First-principles data

Ag2BeSiTe4 [I-4] was studied in r2SCAN+rVV10, where its V/N equals 27.6 Å3/atom.
Experiment gives WP (Pnma) a volume of 14.39 Å³/atom (diffraction). Within r2SCAN meta-GGA, MnP-type tungsten monophosphide [Pnma] is found to have a V/N of 14.5 Å3/atom.
Experiment gives MnV2TeO7 (P-1) a volume of 13.02 Å³/atom (295 K, diffraction). Within r2SCAN+U, MnV2TeO7 [P-1] is found to have a V/N of 13.1 Å3/atom.
Experimentally, Bi2O2(TeO3) (Aem2) has a volume of 16.48 Å³/atom (diffraction). Bi2O2(TeO3) [Aem2] was studied in r2SCAN+rVV10, where its V/N equals 16.3 Å3/atom.
Within r2SCAN meta-GGA, a random solid solution of Rh0.508Ni0.492 [Fm-3m] is found to have a V/N of 12.4 Å3/atom.
V9Te8 [P1] was studied in r2SCAN meta-GGA, where its V/N equals 23.2 Å3/atom.
Experiment gives Si3N4 (P63/m) a volume of 10.42 Å³/atom (diffraction). Within r2SCAN meta-GGA, β-trisilicon tetranitride [P63/m] is found to have a V/N of 10.4 Å3/atom.
Within r2SCAN meta-GGA, a random alloy of SrHf0.375Zr0.625O3 [I4/mcm] (remark: The cell didn't keep the structure that is given, since the atoms of one kind of site moved 0.36 Å together, so its values are those of a distorted form) is found to have a V/N of 13.8 Å3/atom.
Experimentally, NaGa(NH2)4 (P21/c) has a volume of 10.40 Å³/atom (diffraction). Within r2SCAN+rVV10, NaGa(NH2)4 [P21/c] is found to have a V/N of 9.6 Å3/atom.
Within r2SCAN meta-GGA, Zr4N5 [C2/m] is found to have a V/N of 13.2 Å3/atom.
A random solid solution of TaFeB [I4/mcm] was studied in r2SCAN meta-GGA, where its V/N equals 11.6 Å3/atom.
ZrTeSeS [P21/m] was studied in r2SCAN+rVV10, where its V/N equals 24.5 Å3/atom.
Within r2SCAN+rVV10, In7GaP8 [F-43m] is found to have a V/N of 24.8 Å3/atom.
Within r2SCAN meta-GGA, a random alloy of Lu0.1Bi0.9VO4 [I41/a] is found to have a V/N of 12.6 Å3/atom.
Within r2SCAN meta-GGA, a random solid solution of Hf0.5Al0.5B2 [P6/mmm] is found to have a V/N of 9.3 Å3/atom.
In experiments on CoP3 (Im-3), the volume is 14.33 Å³/atom (diffraction). Within r2SCAN meta-GGA, cobalt triphosphide (CoP3) [Im-3] is found to have a V/N of 14.2 Å3/atom.
Tb3Pd7P4 [C2/m] was studied in r2SCAN meta-GGA, where its V/N equals 16.6 Å3/atom.
Sr4Al6O12Te [I-43m] was studied in r2SCAN meta-GGA, where its V/N equals 18.0 Å3/atom.
YCu6O8 [Fm-3m] was studied in r2SCAN meta-GGA, where its V/N equals 13.1 Å3/atom.
In experiments on GaV4S8 (F-43m), the volume is 17.34 Å³/atom (diffraction). GaV4S8 [F-43m] was studied in r2SCAN meta-GGA, where its V/N equals 17.6 Å3/atom.
LaPd3S4 [Pm-3n] was studied in r2SCAN meta-GGA, where its V/N equals 19.4 Å3/atom.
Within r2SCAN meta-GGA, Zn2Sn2AsP3 [C2] is found to have a V/N of 23.2 Å3/atom.
A random solid solution of V0.5Cr0.5B [Cmcm] was studied in r2SCAN meta-GGA, where its V/N equals 8.6 Å3/atom.
Within r2SCAN meta-GGA, a random solid solution of Cu1.5Co0.5MnSn [Fm-3m] is found to have a V/N of 14.5 Å3/atom.